Computed values

rVV10 run on C6H9N5Pd in P-1, pressurized to 2 GPa finished: average volume per atom = 8.9 Å³ per atom [experiment: C6H9N5Pd (P-1) at ambient pressure: volume 10.02 Å³/atom (150 K, diffraction)]
r2SCAN meta-GGA run on Mg2CdSn3O6 in Cm finished: average volume per atom = 17.4 Å³ per atom
DFT (PBEsol) run on NbPd6Cu in Cmmm, Cmmm configuration finished: near-Fermi-level density of states (DOS, window half-width ≈ 0.4 eV) = 0.790 states/eV per atom, energy per atom referenced to the P4/mmm atomic arrangement = 28.92 meV per atom
PET-OMat-S (machine-learned potential) run on SrCaFeN2 in C2/m (remark: not the ground state) finished: lowest zone-centre optic mode frequency (negative when imaginary) = 101.2 1/cm
r2SCAN meta-GGA run on PbMg2Se2Te in Immm, uniaxially strained by +2.25% along [001], zero transverse strain finished: reciprocal of the direction-averaged inverse hole effective mass = 0.150 m₀, E(ε) − E(0) = 4.119 meV per atom, uniaxial normal stress (compression negative) = 2.238 GPa
HSE06 hybrid DFT run on SrCaSn2O6 in P4/mmm finished: computed electronic band gap = 3.28 eV
DFT (PBEsol) run on Ta3B4 in Immm, -0.75% [001] uniaxial strain finished: near-Fermi-level density of states (DOS, window half-width ≈ 0.2 eV) = 0.262 states/eV per atom, E(ε) − E(0) = 0.983 meV per atom, uniaxial normal stress (compression negative) = -4.025 GPa
DFT-LDA run on ordered Ga0.25Al0.75P0.25Sb0.75 in R3m finished: near-Fermi-level density of states (DOS, window half-width ≈ 0.2 eV) = 0.040 states/eV per atom
SG4 run on ordered CdSnAs0.5Sb1.5 in C2, -2.25% equibiaxial strain in (100) finished: average volume per atom = 31.9 Å³ per atom
r2SCAN meta-GGA run on Cu4FeSi2S7 in C2 (remark: not the ground state) finished: electron band mass = 3.67 m₀
MACE-MPA-0 (machine-learned potential) run on TaWMo2C4 in P3m1, pressurized to 4.5 GPa finished: average volume per atom = 10.5 Å³ per atom
SCAN run on MnNiAl2 in P4/mmm (remark: doubtful: it includes the strain energy of another functional's geometry) finished: formation enthalpy = -0.58 eV per atom
TASK run on ordered Ba0.5Sr0.5Cl2 in P4/mmm, +0.8% equibiaxial strain in (110) finished: electron band mass = 0.85 m₀
HSE06 hybrid DFT run on MnIrCoAl in P4222 finished: computed electronic band gap = 0.00 eV
DFT (PBEsol) run on Ni2AgPt4 in Imm2 finished: net spin moment = 0.34 μB/atom
r2SCAN meta-GGA run on TiRu2MoN4 in P-3m1, pressurized to 9 GPa finished: near-Fermi-level density of states (DOS, window half-width ≈ 0.2 eV) = 0.769 states/eV per atom